Calculated properties

Task: estimate the SevenNet-l3i5 (machine-learned potential) result for trigonal In3P2As (No. 156) ((0001) plane strained biaxially by -1.5%, remaining dimensions unchanged).
Answer: energy relative to the unstrained cell 5.481 meV/atom and mean in-plane stress, positive in tension -2.234 GPa

Task: estimate the PBEsol result for orthorhombic NaH2OCl (No. 63) (at a pressure of 1.5 GPa).
Answer: longest distance from O to its first shell of neighbours 0.995 Å and change in volume -5.628 %

In the lab, unstrained Pr2CuO4 (I4/mmm) shows an ordered moment of 0.45 μB (single crystal, for Cu, 20 K, single-crystal neutron diffraction).
Q: What does PBEsol give for tetragonal praseodymium cuprate (Pr2CuO4) (No. 139) (strained +3.6% in shear between [100] and [001])?
A: The density of states within about 0.2 eV of the Fermi level is 1.934 states/eV per atom, the spin polarisation near the Fermi level is 96.32 %, the largest spin moment on one atom is 1.687 μB, the energy relative to the unstrained cell is 2.080 meV/atom and the shear stress is 1.437 GPa.

Q: What does WC give for hexagonal SnAl (No. 194)?
A: The formation energy is 0.29 eV/atom.

Task: estimate the PBEsol+SOC result for monoclinic TiPdSi2 (No. 11).
Answer: density of states within about 0.2 eV of the Fermi level 0.334 states/eV per atom

Q: What does r2SCAN give for hexagonal HgZnS2 (No. 186) (at a pressure of 1.5 GPa)?
A: The change in volume is -2.176 %.

Task: estimate the r2SCAN result for orthorhombic Hf2VTiO8 (No. 21) (remark: doubtful: it includes the strain energy of another functional's geometry).
Answer: formation energy -3.30 eV/atom

Q: What does r²SCAN+rVV10 give for rhombohedral Ni3SO6 (No. 146) ((0001) biaxial strain, ε = +1.5%) (remark: not the ground state)?
A: The largest spin moment on one atom is 1.640 μB, the energy relative to the unstrained cell is 5.465 meV/atom and the mean in-plane stress, positive in tension is 6.379 GPa.

Q: What does r2SCAN give for SrInVO4 (I4mm)?
A: The density is 5.726 g/cm³, the mean distance to the nearest neighbour is 2.085 Å, the lattice constant a is 3.802 Å, the lattice constant c is 12.73 Å and the mean distance from the V site to its 6 nearest neighbours is 1.901 Å.

Q: What does PBEsol give for trigonal Sc3YIn2Ga3N9 (No. 157) (-3% uniaxial strain parallel to [1-100]) (remark: doubtful)?
A: The hole mass (harmonic mean over directions) is 0.636 m_e.

Q: What does PBEsol give for monoclinic PdSeS (No. 14) (strained +2.25% in shear between [010] and [100])?
A: The mean distance to the nearest neighbour is 2.277 Å and the shortest distance from S to its first shell of neighbours is 2.113 Å.

Q: What does LDA give for trigonal Al2NP (No. 156) (strained +4.5% in shear between [0001] and [1-100])?
A: The energy relative to the unstrained cell is 4.423 meV/atom and the shear stress is 2.107 GPa.

Q: What does PET-OMAD-S (machine-learned potential) give for cubic MgAgHgSn (No. 216) (remark: without LO-TO splitting)?
A: The highest zone-center phonon frequency is 153 cm-1.

Q: What does rVV10 give for cubic NiCu2Al (No. 216) (at a pressure of 6 GPa)?
A: The lowest optical phonon at the zone centre (negative if imaginary) is 184.0 cm⁻¹.

Q: What does PBEsol give for trigonal GaAlSb2 (No. 156)?
A: The volume is 28.9 Å³/atom.

Q: What does PBEsol give for trigonal CoMg2 (No. 164)?
A: The density of states within about 0.2 eV of the Fermi level is 0.762 states/eV per atom, the spin polarisation near the Fermi level is -48.03 % and the largest spin moment on one atom is 1.231 μB.

Q: What does PET-OMat-S (machine-learned potential) give for orthorhombic Nb2AsP (No. 44) (+1.5% uniaxial strain parallel to [001])?
A: The volume is 17.1 Å³/atom.

Q: What does HSE06@PBE give for monoclinic Cd2Zn8S8TeSe (No. 6) (+0.75% uniaxial strain parallel to [100])?
A: The theoretical smallest direct gap is 1.517 eV.

Q: What does RPBE give for tetragonal Ba2CuWO6 (No. 139)?
A: The density of states within about 0.2 eV of the Fermi level is 0.261 states/eV per atom and the largest spin moment on one atom is 0.000 μB.

Q: What does HSE06 give for a sheet of CdNi2Br6 (+2% uniaxial strain in its plane, at right angles to a shortest lattice vector)?
A: The largest spin moment on one atom is 1.581 μB.

Q: What does WC give for rhombohedral GaAl3O6 (No. 148) (R-3-type order, 50% pairs of dissimilar atoms) (remark: doubtful: it includes the strain energy of another functional's geometry)?
A: The energy relative to the R3 order is 4.506 meV/atom.

Task: estimate the r2SCAN result for orthorhombic ZrTiMo2Si4 (No. 25).
Answer: density 5.866 g/cm³, mean distance to the nearest neighbour 2.542 Å, lattice constant a 3.533 Å, lattice constant b 7.273 Å, lattice constant c 4.884 Å and mean distance from the Mo site to its first shell of neighbours 2.672 Å

Task: estimate the LDA result for cubic Cs2InBiF6 (No. 225).
Answer: mean electron effective mass 0.36 m_e

In the lab, Cd0.6Zn0.4O (alloy, Fm-3m) shows a smallest direct gap of 2.7 eV (film).
Task: estimate the r2SCAN result for rhombohedral Cd3Zn2O5 (No. 166).
Answer: theoretical smallest direct gap 0.603 eV